Computed values

Q: What does r²SCAN+D3(BJ) give for pyrochlore Lu2V2O7 (Fd-3m) (+1.2% [110] uniaxial strain)?
A: The V/N is 11.0 A^3/atom.

Task: estimate the EAM (force field) result for rhombohedral Mg2NiCu3 (R-3m).
Answer: second-order elastic constant C44 36.21 GPa, Hill-averaged Poisson ratio 0.346, polycrystalline longitudinal elastic wave velocity vl 5.487 km s⁻¹, transverse acoustic velocity vT in polycrystalline form 2.664 km s⁻¹ and Debye temperature from elastic constants 360.5 K

Task: estimate the PET-OMat-S (machine-learned potential) result for monoclinic SrScCuTe3 (P2_1/m).
Answer: V/N 29.3 A^3/atom

Q: What does GGA-PBEsol give for Mo2ZrN (Cmmm)?
A: The ΔEf is -0.52 eV per atom.

Task: estimate the GGA-PBEsol result for In5GaAs3PSb2 (P1) (+2.4% biaxial strain in the (010) plane, other dimensions held).
Answer: softest optical mode frequency at q = 0 (negative if unstable) 43.05 cm⁻¹

Q: What does optB88-vdW give for tetragonal MgTa2Ti (P4/mmm)?
A: The V/N is 18.3 A^3/atom.

Q: What does GW (G0W0 from r²SCAN) give for triclinic Ag4Zn2Si2Se3S5 (P1) (+3% [100] uniaxial strain)?
A: The calculated lowest direct band-gap energy E_dir is 2.526 eV.

Task: estimate the HSE06 result for Cd4SSe2Te (P-4m2).
Answer: calculated lowest direct band-gap energy E_dir 1.337 eV

Task: estimate the r²SCAN0 result for hexagonal LiO (P-6m2) (shear strain of +3% between the [0001] and [11-20] directions).
Answer: calculated band gap 5.29 eV
When unstrained LiO (P63/mmc) is measured, the optical gap is 3.0 eV (powder, 295 K, UV/Vis diffuse reflectance).

Task: estimate the r²SCAN result for Tl2NiBr5 (I4mm).
Answer: me* 0.99 m₀

Q: What does LDA give for rhombohedral Ti3O (R-3c)?
A: The ΔEf is -1.65 eV per atom.

Q: What does BEEF-vdW give for Ti3GaC (Pm-3m)?
A: The V/N is 14.4 A^3/atom.